First-principles data

PbMg8Be7Te16 [I-4, tetragonal]
functional: HSEsol
total magnetic moment per atom: 0.00 μB/atom

nickel tantalate [P4_2/mnm, tetragonal]
functional: HSE06
V/N: 11.3 Å^3/atom
experimental value: volume 11.33 Å³/atom (diffraction)

(001) magnesium metasilicate post-perovskite surface [Cmcm, orthorhombic]
functional: r²SCAN
surface energy per unit area: 1.17 J/m²

ordered Sn0.5Si0.5Se [Pmc2_1, orthorhombic]
functional: optB86b-vdW
heat of formation: -0.25 eV per atom

(111) CeSn3 surface [Pm-3m, cubic]
functional: RPBE
remark: on (111), O next to Ce, H to Ce and Sn
dissociative adsorption barrier of gas-phase H2O (RPBE): 0.37 eV
activation barrier E_a for H2O(ads) dissociation calculated with the RPBE functional: 0.84 eV
H2O dissociation TS energy (RPBE): 0.373 eV
DFT-RPBE energy of side-by-side H2O dissociation products: -0.31 eV

RbGaSe3 [P21/c]
functional: r2SCAN+rVV10, with faces that a learned potential relaxed and DFT didn't
E_f (5 nm NP, from slabs relaxed by MLIP, not DFT): -0.826 eV per atom

ordered Ge0.5Si0.5S2 [I-4, tetragonal]
functional: evGW0 from r2SCAN
E_g^dir (evGW₀): 4.59 eV

(010) potassium ruthenate surface [Pnma, orthorhombic]
functional: r²SCAN
ionization potential: 4.48 eV

Pr2Ir3Al [P63/mmc]
functional: PBEsol
incompressibility: 165 GPa

Cu3VO6 [Cmc2_1, orthorhombic]
functional: r²SCAN
total magnetic moment per atom: 0.00 μB/atom

ScInSe2 [R-3m], start: HSE06
functional: GW (G0W0 from HSE06)
calculated band gap: 0.80 eV

Be15FeO16 [Cm, monoclinic]
functional: PBE0
volumetric mass density: 3.26 g cm⁻³
energy relative to the most stable decomposition products: 44 meV atom⁻¹

Mg3WN4 [Pmn2_1, orthorhombic]
functional: HSE06
calculated min. direct gap: 4.98 eV
calculated E_g^SOC: 4.81 eV

V5Se8 [C2/m, monoclinic]
functional: r2SCAN+rVV10
total magnetic moment per atom: 0.69 μB/atom

MgFeTi(PO4)3 [R3c, rhombohedral]
functional: r2SCAN+U
total magnetic moment per atom: 0.00 μB/atom

SrLaMnTaO6 [P2_1, monoclinic]
functional: r²SCAN
relative area of the most exposed facet family in the Wulff construction: 16 %

WGe2 [Pnma], (113) surface
functional: r²SCAN
surface energy per unit area: 1.87 J/m²

Ba3CdO [I4/mcm], (310) surface
functional: r2SCAN+rVV10
work function Φ: 2.45 eV

Nb3AlC2 [P6_3/mmc, hexagonal]
functional: r²SCAN
minimum site-exchange energy of two unlike atoms: 3.25 eV

CsNaSn [P-3m1]
functional: r2SCAN+rVV10
volumetric mass density: 2.87 g cm⁻³
energy relative to the most stable decomposition products: 65 meV atom⁻¹
E_coh: 2.02 eV per atom
electronic DOS g(E_F): 0.22 per eV per atom

wurtz-kesterite Ag2ZnSiS4
functional: r²SCAN
remark: no self-trapped carrier was found
hole self-trapping energy: 0.00 eV

(100) ZrCoNi surface [Imma, orthorhombic]
functional: r²SCAN
surface energy per unit area: 2.35 J/m²

(01-18) In3Te2 surface [R-3m, rhombohedral]
functional: RPBE
remark: perhaps lowered by a distortion
surface energy per unit area: 0.10 J/m²

(010) Gd3LuTa12O36 surface [Cm, monoclinic]
functional: r²SCAN
ionization potential: 6.79 eV

(201) Fe5Ir7 surface [Cmmm, orthorhombic]
functional: r²SCAN
r2SCAN molecular adsorption energy of H2O: -0.50 eV

Na3CuO2 [P4_2/mnm, tetragonal], start: r²SCAN
functional: GW (G0W0 from r2SCAN)
calculated band gap: 3.39 eV

(001) Tb3Ni2B2N3 surface [I4/mmm, tetragonal]
functional: r²SCAN
remark: on the second side of (001), C next to Tb, H to N
final-state energy for CH4 dissociation onto adjacent sites (r2SCAN): 0.52 eV

(211) Y2Cu2In surface [P4/mbm, tetragonal]
functional: r²SCAN
surface energy per unit area: 1.22 J/m²

(001) lanthanum stannate surface [P2_1/c, monoclinic]
functional: r²SCAN
remark: perhaps lowered by a distortion
surface energy per unit area: 0.95 J/m²

ordered Mg0.75Zn0.25Se [Pmn2_1, orthorhombic]
functional: HSE06
total magnetic moment per atom: 0.00 μB/atom

(100) Fe5Co6Al surface [Immm, orthorhombic]
functional: r²SCAN
work function Φ: 4.87 eV

MgSiAsP [I2_12_12_1, orthorhombic]
functional: r²SCAN
volumetric mass density: 2.98 g cm⁻³
energy relative to the most stable decomposition products: 4 meV atom⁻¹
E_coh: 3.63 eV per atom